Within PBEsol, Ba₃Tl₂O₅Se (space group P4/mmm) is found to have a modulus of rigidity (Hill average) of 21.35 GPa, a VRH-averaged elastic modulus E of 57.59 GPa, an elastic modulus C11 of 118.5 GPa, an elastic modulus C12 of 82.89 GPa, an elastic modulus C13 of 39.43 GPa and an elastic modulus C33 of 65.33 GPa.

Na₃Ba₂CaP₂Sb (space group Amm2) was studied in AM05, where its volume per atom equals 28.0 Å³ per atom.

Within r2SCANh, AgInSeTe (space group I2₁2₁2₁) is found to have a theoretical direct band gap of 0.959 eV.

Within HSE06, In₅P₄As (space group I-4) is found to have a theoretical VBM–CBM gap of 1.17 eV.

Within PET-MAD-S 1.6 (machine-learned potential), Si₇C (space group Pmm2) (under uniaxial strain of -0.8% in the [100] direction) is found to have a strain energy per atom of 0.469 meV atom⁻¹ and a uniaxial tensile stress (negative in compression) of -1.148 GPa.

Within PBEsol, rutile MoO₂ (space group P4₂/mnm) (+3.6% shear deformation between [110] and [001]) (remark: without LO-TO splitting) is found to have a highest Γ-point phonon frequency of 619 cm⁻¹. In the lab, MoO2 (monoclinic, P21/c) shows a highest zone-centre phonon of 740 cm⁻¹ (film, Raman spectroscopy).

TaWTi₂C₄ (space group Pmm2) was studied in PET-OMat-S (machine-learned potential), where its frequency of the lowest Γ-point optical mode (negative values denote imaginary frequencies) equals 121.7 cm⁻¹.

Within MACE-MPA-0 (machine-learned potential), ZnCdHg3STe4 (space group Cm) is found to have a volume per atom of 33.3 Å³ per atom.

Within PET-OMat-S (machine-learned potential), Hf2ZrRuN4 (space group P4mm) is found to have a volume per atom of 11.5 Å³ per atom.

AlB₄N₅ (space group I-4m2) was studied in r²SCAN (remark: without LO-TO splitting), where its highest Γ-point phonon frequency equals 1213 cm⁻¹.

Within r²SCAN, TiRh₇ (space group Fm-3m) is found to have a unit-cell parameter a of 7.617 Å, a theoretical density of 11.55 g/cm^3, an average nearest-neighbor distance of 2.693 Å, a shortest center-to-vertex distance in the Rh coordination polyhedron of 2.693 Å and a maximum distance from Rh to its first-shell neighbors of 2.693 Å.

TaMoPt₄ (space group Pmmm) was studied in PBEsol, where its mean density of states in a window of roughly ±0.2 eV centred on EF equals 0.575 states/eV per atom, its modulus of rigidity (Hill average) equals 141.3 GPa, its VRH-averaged elastic modulus E equals 365.6 GPa, its Poisson's ratio (Hill) equals 0.293, its polycrystalline longitudinal sound velocity equals 5.013 km s⁻¹ and its polycrystalline transverse sound velocity equals 2.710 km s⁻¹.

Within PET-MAD-S 1.6 (machine-learned potential), Cd₅S₂Te₃ (space group Imm2) is found to have a volume per atom of 30.9 Å³ per atom.

Within HSE06, Ba₂TiMnSe₆ (space group P-3m1) (biaxial ε∥ = +0.75%, (0001) plane) (remark: not the ground state) is found to have a volume per atom of 26.5 Å³ per atom.

δ-GaSe was studied in rVV10, where its volume per atom equals 25.7 Å³ per atom. In experiments on it, the volume is 24.41 Å³/atom (diffraction).

Sr₆Pb₂SO (space group Fm-3m) was studied in AM05, where its incompressibility equals 36 GPa.

Within PET-OMAD-S (machine-learned potential), Cd₂Zn₂SSe₃ (space group P3m1) is found to have an E_form of -0.62 eV/atom.

Within PBEsol+D3(BJ), H₆O₂ICl (space group R3m) is found to have a harmonic mean of the directional hole effective masses of 1.493 m₀, a modulus of rigidity (Hill average) of 6.61 GPa, a VRH-averaged elastic modulus E of 16.76 GPa, an elastic modulus C11 of 34.06 GPa, an elastic modulus C12 of 15.07 GPa and an elastic modulus C13 of 8.15 GPa.

ZnCdTi4O10 (space group Amm2) was studied in SevenNet-0 (machine-learned potential), where its polycrystalline transverse sound velocity equals 2.260 km s⁻¹ and its elastic-constant Debye temperature TD equals 312.7 K.

CaAlInO4 (space group P21/m) was studied in PBEsol, where its incompressibility equals 126 GPa.

La₂ZnO₄ (space group I4/mmm) was studied in PBEsol+SOC, where its harmonic mean of the directional hole effective masses equals 0.728 m₀.

Mg₂YSi₂ (space group P4/mmm) (biaxial ε∥ = +1.6%, (001) plane) was studied in HSE06, where its volume per atom equals 20.7 Å³ per atom.

Within PBEsol, In₅As₃SO₂ (space group Pmm2) is found to have a volume per atom of 26.0 Å³ per atom.

Ga₄Al₂Sb₅As (space group C222) was studied in HSE06, where its volume per atom equals 22.5 Å³ per atom.